Calculated properties

We ran GGA-PBE on tetragonal Pt2Si2Y (No. 129) and found that its computed energy gap is 0.0 eV. In experiments on it, the band gap is 0 eV (a metal, no gap).
We ran HSE06@PBE on monoclinic Ge3N8Si3 (No. 5) and found that its computed energy gap is 4.2 eV.
We ran HSE06@PBE on an atomically thin sheet of orthorhombic GeSe (2 ML) and found that its computed energy gap is 1.4 eV. In the lab, GeSe (Pnma) shows a band gap of 1.26 eV (nanostructure, 4 layers, diffuse reflectance).
We ran HSE06 on an atomically thin sheet of AlGa4In7Se10Te2 and found that its computed energy gap is 2.4 eV.
We ran PBE+SOC on the (111) surface of Rh (Fm-3m) (8.7 Å film) and found that its computed energy gap is 0.0 eV. In the lab, bulk Rh (Fm-3m) shows a band gap of 0 eV (a metal, no gap).
When the orthorhombic BaHfTe3(100) surface (No. 62) (4.0 Å thick film) is calculated with GGA-PBEsol, the computed energy gap is 0.3 eV.
We ran HSE06 on BiSbTe3 (R3m) and found that its computed energy gap is 0.3 eV.
We ran PBE0@PBE on the (010) surface of InGaN2 (Cm) (5.0 Å film) and found that its computed energy gap is 2.4 eV. Experimentally, In0.5Ga0.5N (alloy, wurtzite, P63mc) has a band gap of 1.75 eV (film, 295 K, optical absorption).
We ran r²SCAN on the (001) surface of CoP2 (P21/c) (10.2 Å film) and found that its computed energy gap is 0.0 eV. Experimentally, bulk CoP2 (P21/c) has a band gap of 0.34 eV (powder, temperature dependence of resistivity).
When orthorhombic GeO4Sn (No. 47) is calculated with PBEsol+D3(BJ), the computed energy gap is 0.3 eV.
When a (111)-oriented slab of Ag (with a thickness of about 12 Å) is calculated with GGA-PBEsol, the computed energy gap is 0.0 eV.
We ran GW (G₀W₀@PBE) on trigonal Al3BGa2N6 (No. 157) and found that its computed energy gap is 4.8 eV.